First-principles data

Ge4SSe2Te [Pm] / rev-vdW-DF2 (remark: doubtful) / electron effective mass m* 0.25 m0
FeBi2S4 [Pnma], under 3 GPa pressure / r²SCAN (remark: doubtful) / lattice constant a 11.17 Å / b lattice parameter 3.701 Å / lattice constant c 13.55 Å / calculated density 7.138 g/cm³ / ⟨d_NN⟩ 2.383 Å / average distance from the Bi site to its first coordination shell 2.865 Å
GeSi3 [P3m1], +2.4% (0001) biaxial strain, out-of-plane dimension fixed / GGA-PBEsol / E_strained − E_unstrained 15.90 meV atom⁻¹ / avg. in-plane stress (+ = tension) 4.876 GPa
HfTiN2 [P4/mmm] / GGA-PBE / electronic DOS in a window of about ±0.2 eV centered on the Fermi energy 0.417 states/eV per atom / average Fermi velocity 7.300 10⁵ m/s
GeSi2O6 [C222], uniaxial [010] strain of +1% / GGA-PBE / calculated band gap 4.35 eV
TiSi2O6 [C2], (100) plane strained biaxially by -1% / GGA-PBEsol / min. optical phonon freq. at Γ (imag. as negative) 77.80 cm-1 / average high-frequency dielectric constant 2.919 / directionally averaged long-wavelength refractive index 1.708
bcc Fe [Im-3m] / SevenNet-l3i5 (machine-learned potential) / polycrystalline longitudinal sound velocity 4.704 km/s / polycrystalline shear wave velocity 2.649 km/s / Debye characteristic temperature from elastic data 388.9 K [observed: longitudinal speed of sound 5960 m/s (298 K, Armco iron), transverse speed of sound 3.29 km/s (298 K, isotropic medium value), Debye temperature 470 K (α)]
CrReO6 [P4mm] / PET-OMat-S (machine-learned potential) (remark: doubtful: it relaxed to a cell whose proportions differ from the given one's by over 8%; without LO-TO splitting) / top zone-centre optical mode 1022 cm-1
Sn2Sb2Te5 [P-1] / GGA-PBEsol / calculated density 6.404 g/cm³ / ⟨d_NN⟩ 2.999 Å
Cd2SSe [P3m1], (10-10) plane strained biaxially by +0.8% / PET-OMat-S (machine-learned potential) / E_strained − E_unstrained 0.788 meV atom⁻¹ / avg. in-plane stress (+ = tension) 0.565 GPa
AgCuCl2 [R3m], under 6 GPa pressure / GFN1-xTB (tight binding) / calculated band gap 1.36 eV
WMoS3Se [P3m1], (0001) plane strained biaxially by +2.4% / PBE+D3(BJ) / mean atomic volume 18.6 Å3/atom
YLuSi2O7 [C2] / r²SCAN / electron effective mass m* 0.52 m0
NaNiMn3O8 [Cm] / r²SCAN / highest spin moment of any atom 3.000 Bohr magnetons
MoPb2 [I4/mmm] / GGA-PBEsol / calculated density 13.13 g/cm³ / ⟨d_NN⟩ 2.980 Å / lattice constant a 3.639 Å / lattice constant c 9.750 Å / average nearest-neighbor distance at the 10-coordinate Pb site 3.102 Å
MgScGaO4 [R3m], uniaxial [0001] strain of +4.5% / DFT-LDA (remark: doubtful) / orientationally averaged effective hole mass (harmonic average) 3.489 m0
Y3Au4 [R-3], fixed Y3Pd4 cell / DFT-LDA / electronic DOS in a window of about ±0.4 eV centered on the Fermi energy 0.591 states/eV per atom
MgSnO3 [R32], fixed CdSnO3 cell / SevenNet-l3i5 (machine-learned potential) / bulk modulus B_0 73 GPa
InGaN2 [P-4m2], -3% (001) biaxial strain, out-of-plane dimension fixed / GGA-PBE / E_strained − E_unstrained 26.23 meV atom⁻¹ / avg. in-plane stress (+ = tension) -10.72 GPa
YSc2N3 [P-3m1] / PET-OMAD-S+D3(BJ) (machine-learned potential) / E_f -2.12 eV atom⁻¹
TiNiZn2 [Fm-3m] / GGA-PBEsol / E_f -0.25 eV atom⁻¹
Ga4C [R-3m], (0001) plane strained biaxially by -1% / r²SCAN / (0001) out-of-plane strain 0.493 %
Pb2FeTa6O18 [Cm] / r²SCAN / highest spin moment of any atom 3.610 Bohr magnetons
Mo4Se7S, sheet, -1% biaxial strain in its plane / GGA-PBEsol (remark: doubtful) / VBM depth below vacuum 5.29 eV
cubic perovskite CsMnF3 / PBE+U / mean atomic volume 16.9 Å3/atom
NbIr [Pmma] / PET-OMat-S (machine-learned potential) / mean atomic volume 16.3 Å3/atom [observed: NbIr (P4/mmm): volume 15.67 Å³/atom (diffraction)]
IrPt2NiSi4 [Pm], (100) plane strained biaxially by -3% / DFT-LDA / longest Ni–X distance (X = first-shell neighbor) 2.835 Å / (100) out-of-plane strain 3.073 %
delafossite PdCoO2 [R-3m], (0001) plane strained biaxially by +1% / DFT-LDA / E_strained − E_unstrained 2.298 meV atom⁻¹ / avg. in-plane stress (+ = tension) 4.012 GPa
Na4AgF3Br2 [Immm], uniaxial [010] strain of +2% / PBE0+D4 / calculated band gap 3.69 eV
Ti2W2VN5 [I4mm] / GGA-PBEsol / calculated band gap 0.00 eV
willemite-II Si3N4 [I-43d] / GGA-PBEsol / E_f -1.17 eV atom⁻¹ [observed: Si3N4 (P63): formation enthalpy -828 kJ/mol (powder, 298.15 K, fluorine combustion calorimetry)]
ScCu2 [I4/mmm], at 10 GPa / GGA-PBEsol / electronic DOS in a window of about ±0.2 eV centered on the Fermi energy 0.369 states/eV per atom / average Fermi velocity 5.132 10⁵ m/s / melting temperature T_m 1373 K [observed: ScCu2 (I4/mmm) at ambient pressure: melting point 1263 K]